DFT results

- ZrN (zirconium nitride), film with its surfaces parallel to the (101̄0) planes, thickness ≈ 8 Å, Ta substituted for the outermost Zr: GGA-PBE density of states within about 0.2 eV of the Fermi level 0.322 states/eV per atom
- rhombohedral boron nitride, 2D sheet, 4-layer slab: HSE06@PBE calculated band gap 5.36 eV; vs measured: BN (R3m): optical gap = 6.15 eV (film, 1 layer, 4 K, deep-UV reflectance contrast)
- Sb₂Se₃ (antimony selenide), 2D sheet: HSE06@PBE electron affinity 4.22 eV
- tetragonal Hf₂TiZrO₈ [P4̄2m]: GGA-PBEsol formation energy -3.50 eV/atom
- orthorhombic Co₄Pt₂TiNiAl₈ [Imm2]: r²SCAN density of states within about 0.4 eV of the Fermi level 0.500 states/eV per atom
- GeSb₂Se₂Te₂, 2D sheet: GGA-PBE lattice constant a 4.143 Å, height between the outermost atoms 10.79 Å
- cubic Sc₆MgCdC₂ [Fm3̄m]: GGA-PBE (remark: doubtful: it includes the strain energy of another functional's geometry) formation energy -0.41 eV/atom
- α-GeSe [Pnma], sheet, 2 layers: HSE calculated band gap 1.54 eV; vs measured: GeSe (Pnma): band gap = 1.26 eV (nanostructure, 4 layers, diffuse reflectance)
- In, (0001) film, about 14 Å thick, with Bi for the outermost In: DFT-LDA density of states within about 0.2 eV of the Fermi level 0.492 states/eV per atom
- orthorhombic HfZrTiGeO₈ [P222]: r²SCAN (remark: doubtful: the cell and its end members may not have kept one structure) energy of mixing from HfZrTi2O8 and HfZrGe2O8 in the P422 structure -15.85 meV/atom
- Sc2AlN3 [Immm], (001) surface, 4.6 Å film: GGA-PBEsol surface energy 3.20 J/m2
- triclinic Zn₄SiGe₃N₈ [P1]: r²SCAN highest zone-centre vibration of the computed cell 849.5 cm⁻¹, energy of mixing from ZnGeN2 and ZnSiN2 in the P21/c structure 3.398 meV/atom
- monoclinic Li₃Al₂GaO₆ [C2/m]: MACE-MPA-0 (machine-learned potential) transverse speed of sound in a polycrystal 4.973 km/s, elastic Debye temperature 801.8 K
- GeSi2 [P3m1], (11-20) surface, 7.8 Å film, hydrogen-capped: HSEsol calculated smallest direct gap 1.813 eV
- orthorhombic BaPbS₂O₈ [Pmc2₁], neutral lead-on-sulfur antisite defect (site 1 of 2), pure-element reservoirs, 24-atom supercell: SevenNet-0 (machine-learned potential) (remark: doubtful: the cell, or its vacuum, may be too small for this result) formation energy 7.56 eV
- wurtzite indium antimonide, (112̄0) slab, film 11.4 angstroms in thickness: r²SCAN calculated smallest direct gap 1.248 eV; vs measured: bulk InSb (cubic, F-43m): band gap = 0.18 eV (300 K)
- orthorhombic PbSe (lead selenide) [Cmcm], 2D sheet, 3-layer slab: HSE06@PBE calculated band gap 1.43 eV; vs measured: bulk PbSe (phase not stated): band gap = 0.26 eV (298 K, direct, at L, optical absorption)
- NaLaOSe [R3m]: r²SCAN calculated band gap 2.57 eV
- orthorhombic GaAlN₂ [Pmc2₁], gallium-site boron, substituted fraction x = 1/8: RPBE (remark: doubtful: it includes the strain energy of another functional's geometry) substitution energy 0.17 eV
- rhombohedral NaYS₂ (sodium yttrium sulfide) [R3̄m], neutral vacancy on the sodium sublattice, pure-element reservoirs, 28-atom supercell: GGA-PBEsol formation energy 3.55 eV
- Si₄H, 2D sheet, F substitution at the outermost H sites: SCAN electron affinity 5.76 eV
- CsCl-type MnHg [Pm3̄m], neutral vacancy on the mercury sublattice, supercell of 32 atoms: GGA-PBE mean outward shift of the defect site's first shell of neighbours -0.087 Å, largest shift of a host atom 0.088 Å
- hexagonal WMo₃N₄ [P6̄m2], neutral vacancy on the nitrogen sublattice (next to 6 Mo), supercell of 32 atoms: r²SCAN density of states within about 0.4 eV of the Fermi level 0.391 states/eV per atom
- tetragonal NiZrP₂ [P4/nmm], (100) slab, film 7.2 angstroms in thickness: DFT-LDA calculated band gap 0.00 eV
- In₂SSe, 2D sheet: GGA-PBE (remark: doubtful) electron affinity 4.72 eV
- monoclinic Cd₅HgSe₃Te₃ [Cm], (010) slab, film 13.4 angstroms in thickness: GGA-PBE ionization energy 5.28 eV
- NiClI [R3m], sheet, 2 layers: revPBE (remark: doubtful) work function 4.59 eV
- trigonal Li₂HfF₆ (lithium hexafluorohafnate) [P3̄1m]: r²SCAN calculated band gap 8.39 eV
- orthorhombic NaCd [Pmmn], (010) slab, film 5.2 angstroms in thickness: GGA-PBEsol (remark: doubtful) density of states within about 0.2 eV of the Fermi level 0.498 states/eV per atom
- cubic HfRh₃ [Pm3̄m], neutral hafnium-on-rhodium antisite defect, supercell of 32 atoms: r²SCAN mean outward shift of the defect site's first shell of neighbours 0.045 Å, largest shift of a host atom 0.186 Å
- zinc-blende indium nitride, (110) slab, film 10.6 angstroms in thickness: HSE calculated band gap 1.11 eV; vs measured: bulk InN (zincblende, F-43m): band gap = 0.61 eV (direct)
- rhombohedral CdZnSe₂ [R3m]: PBE+D3(BJ) calculated band gap 0.83 eV; vs measured: CdZnSe2 (alloy, F-43m): band gap = 2.1 eV (experimental value quoted from Adachi's 2009 compilation)